Calculated properties

| Compound | Symmetry | Case | Functional | Remark | Result | measured |
|---|---|---|---|---|---|---|
| V2Ta3Nb2C7 | R3m | - | HSE12s | - | density of states within about 0.4 eV of the Fermi level 0.300 states/eV per atom | - |
| wurtz-stannite MgCu$_2$SiS$_4$ | - | Ir$_\text{Mg}$ defect, 1 in every 4 substituted | r²SCAN+D3(BJ) | doubtful | calculated widest gap near the Fermi level 1.063 eV | undoped MgCu2SiS4 (Pmn21): band gap = 3.2 eV (powder, UV/Vis/NIR diffuse reflectance) |